First-principles data

crystal; space group; theory; result; measured
Y2IrAu3Al4; P-4m2; r2SCAN; "colour parameter L* 76; CIELAB a* (+ red, − green) 4; colour coordinate b* 6; CIE 1976 a,b chroma 7"; -
monoclinic Cs2Ca3S4O16; P21/c, no. 14; r2SCAN shifted to the HSE06 gap; "refractive index at 589 nm in a direction 25° from the a axis 1.57; refractive index at 589 nm for light polarized along b 1.58; RI at 589 nm (54° from the c axis) 1.59"; -
hexagonal CuPdSr2P2; P-6m2, no. 187; r2SCAN; "mean Sr Bader volume 18.4 Å3; mean Pd Bader volume 22.5 Å3; mean Cu Bader volume 17.5 Å3; mean P Bader volume 25.8 Å3"; -
Ga2Al2Sb2O9; Pbam; r2SCAN; "shear modulus 69.7 GPa; E 175 GPa; Poisson's ratio 0.26; ρ 5.30 g/cm^3; bulk modulus −V(∂P/∂V) 119 GPa; universal anisotropy factor A_U 0.39"; -
orthorhombic NbFeO4; Pnc2, no. 30; r2SCAN+U; "mean Fe Bader volume 7.7 Å3; mean Nb Bader volume 9.1 Å3; mean O Bader volume 12.2 Å3"; -
rhombohedral PtNi3Sc4; R-3m, no. 166; r2SCAN; "interband contribution to ε_2 at 3 eV 9.4; interband contribution to ε_2 at 5 eV 11"; -
monoclinic Sn2Au3Pd2; C2/m, no. 12; r2SCAN; "real permittivity ε′ at 633 nm -10; imaginary part of the dielectric function at 633 nm 18"; -
rhombohedral HfLa3K3S8; R-3m, no. 166; r2SCAN+rVV10; "distance between the nearest hafnium and sulfur atoms 2.59 Å; distance between the nearest lanthanum and sulfur atoms 2.86 Å; distance between the nearest potassium and sulfur atoms 3.18 Å"; -
monoclinic Au3Sr6N; P21/c, no. 14; r2SCAN; theoretical electronic band gap 0.00 eV; -
monoclinic MgSr3Si2O8; C2/c, no. 15; HSE06; theoretical electronic band gap 6.58 eV; MgSr3Si2O8 (monoclinic P21/a, P21/c): band gap 5.96 eV (powder, diffuse reflectance spectroscopy)
K2Pd3Ag; R-3m; r2SCAN; "optical absorption per unit volume of a small spherical particle in water between 400 and 700 nm 25 μm²/μm³; optical absorption per unit volume of a small spherical particle in water between 700 and 1350 nm 5.6 μm²/μm³"; -
cubic BiPd6Y12; Im-3, no. 204; r2SCAN; "average partial charge on yttrium by Bader partitioning 1.26 e; average partial charge on palladium by Bader partitioning -2.11 e; average partial charge on bismuth by Bader partitioning -2.08 e"; -